First-principles data

We ran LAK on ordered Ge0.375Si0.625 [Pm, #6] and found that its calculated widest gap near the Fermi level is 1.072 eV and its calculated gap between filled and empty levels is 1.072 eV.
We ran PBEsol on Sn substituting for As in Cs2SiAs2 [Ibam, #72] (doped with 25% tin) (remark: doubtful: the moment doesn't fit the electron count, so bands are partly filled on this k-mesh) and found that its calculated widest gap near the Fermi level is 0.488 eV and its calculated gap between filled and empty levels is 0.000 eV.
When zinc silicon nitride [R3m, #160] is calculated with HSE06@PBE, the calculated widest gap near the Fermi level is 2.061 eV and the calculated gap between filled and empty levels is 2.061 eV.
When As substituting for S in 2H-moly disulfide (1 out of 16) is calculated with PBE+D3(BJ), the calculated widest gap near the Fermi level is 0.514 eV and the calculated gap between filled and empty levels is 0.000 eV.
When a neutral O vacancy in MgCaO2 [R-3m] (28-atom cell) is calculated with PBE, the calculated widest gap near the Fermi level is 2.268 eV and the calculated gap between filled and empty levels is 1.538 eV.
We ran PBEsol0 on a neutral Al interstitial in InGa2Al3N6 [P3m1] (48-atom cell) (remark: doubtful) and found that its calculated widest gap near the Fermi level is 1.131 eV.
We ran PBEsol on V substituting for Zr (site 2 of 2) in HfZr3O8 [Pmm2] (1 in 6) and found that its calculated widest gap near the Fermi level is 2.143 eV and its calculated gap between filled and empty levels is 0.032 eV.
As measured, undoped Cu2O (Pn-3m) has a band gap of 2.17 eV (0 K, direct). We ran HSE06 on a neutral F interstitial in cuprite (red copper oxide) (24-atom host supercell) (remark: doubtful) and found that its calculated widest gap near the Fermi level is 1.011 eV and its net spin moment of the cell is 1 μB.
We ran RPBE on YIn2AlO6 [R3, #146] and found that its calculated widest gap near the Fermi level is 2.722 eV and its calculated gap between filled and empty levels is 2.722 eV.
We ran PBE+D3(BJ) on In substituting for Sn in SnSbPS6 [R3, #146] (1 out of 4) and found that its calculated widest gap near the Fermi level is 0.720 eV and its calculated gap between filled and empty levels is 0.000 eV.
When Suzuki-type Li6MgCl8 [Fm-3m, #225] is calculated with HSEsol, the calculated widest gap near the Fermi level is 7.443 eV and the calculated gap between filled and empty levels is 7.443 eV.
We ran r²SCAN+rVV10 on InGaMgO4 [R3m, #160] and found that its calculated widest gap near the Fermi level is 2.715 eV and its calculated gap between filled and empty levels is 2.715 eV.
When Co substituting for Cu (site 2 of 2) in KCu2VSe4 [Ama2, #40] (doped with 25% cobalt) is calculated with TASK (remark: doubtful), the calculated widest gap near the Fermi level is 0.439 eV and the calculated gap between filled and empty levels is 0.439 eV.
Experiment gives undoped BN (P-6m2) an optical gap of 6.04 eV (deep-UV cryogenic micro-photoluminescence of the exciton). When a neutral N vacancy (site 2 of 2) in boron nitride [P-6m2, #187] (48-atom host supercell) is calculated with rev-vdW-DF2 (remark: doubtful: the moment doesn't fit the electron count, so bands are partly filled on this k-mesh), the calculated widest gap near the Fermi level is 2.679 eV and the calculated gap between filled and empty levels is 0.000 eV.
As measured, undoped Mg2SiO4 (forsterite, Pnma) has a band gap of 8.8 eV (298 K, approximate value). When Al substituting for Mg in ringwoodite (dimagnesium silicate) (1 out of 16) is calculated with PBE, the calculated widest gap near the Fermi level is 4.527 eV and the calculated gap between filled and empty levels is 0.000 eV.
We ran PBEsol on a neutral As vacancy (next to 4 In) in ordered In0.75Ga0.25P0.5As0.5 [Amm2, #38] (32-atom host supercell) and found that its calculated widest gap near the Fermi level is 0.209 eV and its calculated gap between filled and empty levels is 0.000 eV.
In experiments on undoped CdTe (phase not stated), the band gap is 1.5 eV (bulk crystal). When a neutral Te vacancy in cadmium(II) telluride [P3m1, #156] (36-atom host supercell) is calculated with PBE0@PBE, the calculated widest gap near the Fermi level is 2.655 eV and the calculated gap between filled and empty levels is 2.655 eV.
We ran TPSS on a neutral Al vacancy (site 4 of 5) in GaAl5N6 [Cm, #8] (36-atom host supercell) and found that its calculated widest gap near the Fermi level is 2.404 eV and its calculated gap between filled and empty levels is 0.364 eV.
We ran HSE06 on Te substituting for S (next to 3 Hf) in HfTiS2Se2 [P3m1] (1 in 8) and found that its calculated widest gap near the Fermi level is 0.625 eV and its calculated gap between filled and empty levels is 0.625 eV.
When a neutral O vacancy (site 3 of 3) in ordered Ge0.25Si0.75O2 [Cmmm, #65] (24-atom host supercell) is calculated with PBE0@PBE, the calculated widest gap near the Fermi level is 4.383 eV and the calculated gap between filled and empty levels is 4.383 eV.
We ran r²SCAN on HfSn3S8 [R-3m, #166] and found that its calculated widest gap near the Fermi level is 1.069 eV and its calculated gap between filled and empty levels is 1.069 eV.
We ran PBE on Sb substituting for S (site 3 of 3) in ordered WS1.5Se0.5 [P-6m2, #187] (1 out of 18) (remark: doubtful: the moment doesn't fit the electron count, so bands are partly filled on this k-mesh) and found that its calculated widest gap near the Fermi level is 0.614 eV and its calculated gap between filled and empty levels is 0.000 eV.
When Na7Al3O8 [P-1, #2] is calculated with B3LYP+D4, the calculated widest gap near the Fermi level is 4.899 eV and the calculated gap between filled and empty levels is 4.899 eV.
We ran HSE06 on N substituting for O (3-fold site) in ordered Sn0.5Si0.5O2 [Cmmm, #65] (1 out of 16) (remark: doubtful) and found that its calculated widest gap near the Fermi level is 2.617 eV.